DFT results

r²SCAN predicts that TiHfN2O (I4mm, tetragonal) (-0.8% equibiaxial strain in (110)) has a computed minimum direct band gap of 1.663 eV.
LDA gives Ta2BaO6 (P-31m, trigonal) a computed minimum direct band gap of 4.464 eV. In experiments on Ta2BaO6 (tetragonal, P4/mbm), the band gap is 3.8 eV.
r²SCAN gives alpha-LiIO3 (at 10 gigapascals) a computed minimum direct band gap of 3.931 eV.
HSE06 gives CdGaInO4 (R3m, rhombohedral) (cell parameters taken from InGaZnO4) a computed minimum direct band gap of 2.694 eV.
rVV10 predicts that RuHfI6 (P-31m, trigonal) (+0.75% equibiaxial strain in (0001)) has a computed minimum direct band gap of 1.022 eV.
GW (G0W0 from r²SCAN) gives periclase (MgO) (+1.6% [110] uniaxial strain) a computed minimum direct band gap of 7.544 eV. When unstrained MgO (rock salt, Fm-3m) is measured, the band gap is 7.7 eV.
r²SCAN gives AlIn6As7 (R3m, rhombohedral) a computed minimum direct band gap of 0.307 eV.
HSE06 predicts that In3CsBr4 (Cmmm, orthorhombic) (cell parameters taken from TlIn3Br4) has a computed minimum direct band gap of 2.157 eV.
HSE06 gives ordered PbS0.75Se0.25 (P4/mmm, tetragonal) (cell parameters taken from Ca4S3Se) a computed minimum direct band gap of 0.161 eV.
rMGGAC predicts that Bi2S2Se (R-3m) (+1.6% uniaxial strain along [1-100]) has a computed minimum direct band gap of 1.403 eV.
DSH predicts that ordered In0.5Al0.5N (R-3m, rhombohedral) has a computed minimum direct band gap of 3.614 eV. In the lab, In0.5Al0.5N (alloy, wurtzite, P63mc) shows an optical gap of 2.56 eV (film, sputtered on sapphire, degenerate n-type 10^20-10^21 cm-3, Burstein-Moss shifted).
PBEsol gives VLiNaKTe4 (I-4, tetragonal) a computed minimum direct band gap of 0.335 eV.
HISS gives rock-salt AlN ((001) plane strained biaxially by -3.6%, remaining dimensions unchanged) a computed minimum direct band gap of 9.418 eV. When AlN (F-43m) is measured, the smallest direct gap is 5.93 eV (film, spectroscopic ellipsometry).
HSE06 predicts that In4AsPSb2 (Cm, monoclinic) (strained +1.2% in shear between [010] and [100]) has a computed minimum direct band gap of 0.311 eV, an E_strained − E_unstrained of 0.305 meV/atom and a σ_shear of 0.266 GPa.
r²SCAN0 gives Ga3In3P4As2 (P3m1, trigonal) a computed minimum direct band gap of 1.871 eV.
AM05 predicts that cassiterite (SnO2) (+1.6% [110] uniaxial strain) has a computed minimum direct band gap of 0.853 eV. Measurements on SnO2 (P42/mnm) find a band gap of 3.5 eV (n-type electrode).
DD-RSH-CAM predicts that Nb2Ba2O7 (C2/m, monoclinic) has a computed minimum direct band gap of 7.718 eV.
LDA gives BaHfAs2O8 (P-3) a computed minimum direct band gap of 4.074 eV.
HISS gives Fr3CsPt2H4 (Amm2) (+3% biaxial strain in the (100) plane, other dimensions held) a computed minimum direct band gap of 2.249 eV, an E_strained − E_unstrained of 4.626 meV/atom and a direction-averaged in-plane stress σip (positive for tension) of 0.807 GPa.
SCAN predicts that InSrNaF6 (P312, trigonal) (cell parameters taken from NaSrGaF6) has a computed minimum direct band gap of 6.637 eV.
r²SCAN predicts that TeSe3O (P1) has a computed minimum direct band gap of 1.623 eV.
PBEsol gives GaCd2LiS4 (I-42m, tetragonal) (+3% equibiaxial strain in (001)) a computed minimum direct band gap of 1.918 eV.
LDA gives Ga4InCuSe8 (P-42m, tetragonal) a computed minimum direct band gap of 0.328 eV.
HSE06+D3 predicts that PdO2 (R-3m, rhombohedral) (cell parameters taken from NiO2) has a computed minimum direct band gap of 3.103 eV.